BaHg2Si2S7 in Pc, monoclinic, same cell size and shape as BaHg2Si2Se7 | DFT (r2SCAN) | calculated smallest direct gap: 2.161 eV
La2ScFeO6 (lanthanum scandium iron oxide) in P4/mmm, tetragonal, 9 GPa | DFT-PBE | density of states within about 0.2 eV of the Fermi level: 0.377 states/eV per atom | spin polarisation near the Fermi level: -78.69 % | largest spin moment on one atom: 1.986 μB
Na6Cl5Br in Cmmm, -1% biaxial strain in the (010) plane | DFT-PBE | lattice constant a: 5.694 Å | lattice constant b: 17.31 Å | lattice constant c: 5.690 Å | density: 2.340 g/cm³ | mean distance to the nearest neighbour: 2.830 Å | shortest distance from Na to its first shell of neighbours: 2.800 Å
YAl2BN4 in Cm, monoclinic, 6 GPa | DFT-PBEsol | mean electron effective mass: 0.89 electron masses
HfSnS4 (hafnium tin sulfide), two-dimensional crystal | DFT-PBE | ionization potential: 6.51 eV
Li-Pt-Ga compound LiPtGa2 in Fm-3m, cubic | DFT-PBE (remark: without LO-TO splitting) | highest zone-center phonon frequency: 340 cm⁻¹
HfTiNbN3 (hafnium titanium niobium nitride) in I4mm, tetragonal | LAK (remark: doubtful: it includes the strain energy of another functional's geometry) | formation energy: -1.59 eV per atom
CoNi4Si10 (cobalt nickel silicide) in C2/m, monoclinic, +1% (001) biaxial strain | DFT-PBEsol | lattice constant a: 12.72 Å | lattice constant b: 3.840 Å | lattice constant c: 9.267 Å | density: 4.905 g/cm³ | mean distance to the nearest neighbour: 2.315 Å | shortest distance from Ni to its first shell of neighbours: 2.319 Å
lithium orthotitanate (Li4TiO4) in Cmcm, orthorhombic, +1% axial strain along [001] at fixed cross-section | DFT-PBE (remark: doubtful: the k-points may have missed a band edge, or a crossing of bands) | mean electron effective mass: 5.52 electron masses
Ru-Ni-Al compound RuNiAl2 in Pmmm, orthorhombic, P4/mmm chemical order, 33% hetero-pairs | PET-OMat-S (machine-learned potential) | energy relative to the Cmmm order: 24.02 meV/atom
lead dibromide (PbBr2), two-dimensional crystal | DFT-PBEsol (remark: doubtful) | hole mass (harmonic mean over directions): 2.400 m_e
Ag2CuNbO4 (silver copper niobium oxide) in P-6m2, hexagonal, same cell size and shape as Na2CuNbO4 | AM05 (remark: doubtful) | density of states within about 0.2 eV of the Fermi level: 0.315 states/eV per atom
Ba2ZrPbO6 in P4/mmm | HSE06@PBE | calculated band gap: 3.24 eV
trigonal GST-225, uniaxial [11-20] strain of -2% | DFT (r2SCAN) (remark: doubtful: the gap is so narrow that the bands may be crossed or inverted) | calculated band gap: 0.13 eV [observed: unstrained Ge2Sb2Te5 (hexagonal, P-3m1): optical gap 0.5 eV]
Nb3VSe6 (niobium vanadium selenide) in P6322, hexagonal, uniaxial [1-100] strain of +2.25% | DFT-PBEsol | density of states within about 0.4 eV of the Fermi level: 0.208 states/eV per atom | spin polarisation near the Fermi level: 61.78 % | largest spin moment on one atom: 1.752 μB | energy relative to the unstrained cell: 4.430 meV/atom | uniaxial stress, positive in tension: 3.332 GPa
L12 LaPd3 in Pm-3m, -3% biaxial strain in the (001) plane, other dimensions held | DFT-PBEsol | calculated band gap: 0.00 eV [observed: unstrained LaPd3 (Pm-3m): band gap 0 eV (a metal, no gap)]
anatase HfO2 in I41/amd, -0.5% biaxial strain in the (001) plane | DFT-PBEsol | strain normal to the (001) plane: 0.647 %
AlB2N3 in P3m1 | PBE+D3(BJ) | volume: 10.2 Å³ per atom
ordered W0.5Mo0.5N in Pmm2, orthorhombic, (010) biaxial strain, ε_∥ = +2%, ε_⊥ = 0 | SevenNet-0 (machine-learned potential) | energy relative to the unstrained cell: 17.58 meV/atom | mean in-plane stress, positive in tension: 13.14 GPa
HfTi4S3Se7 in P3m1, trigonal, (0001) biaxial strain, ε_∥ = +2.4%, ε_⊥ = 0 | r²SCAN+D3(BJ) | mean distance to the nearest neighbour: 2.540 Å | shortest distance from Ti to its first shell of neighbours: 2.446 Å | longest distance from Ti to its first shell of neighbours: 2.597 Å
Ta2NbCN2 in Pm, monoclinic, uniaxial [010] strain of +0.75% | DFT (r2SCAN) | density of states within about 0.2 eV of the Fermi level: 0.210 states/eV per atom | energy relative to the unstrained cell: 1.240 meV/atom | uniaxial stress, positive in tension: 4.579 GPa
BaFBr in F-43m, cubic, 4 GPa | HSE06@PBE | calculated smallest direct gap: 7.578 eV [observed: BaFBr (P4/nmm) at ambient pressure: band gap 8.3 eV (excitation spectrum threshold)]
MoSSe, sheet, +2% biaxial strain in its plane | GFN1-xTB (tight binding) | lowest optical phonon at the zone centre (negative if imaginary): 169.2 cm⁻¹
Y2GeSiO7 in Pm, monoclinic, +2% (001) biaxial strain | MACE-MPA-0 (machine-learned potential) | energy relative to the unstrained cell: 6.502 meV/atom | mean in-plane stress, positive in tension: 3.653 GPa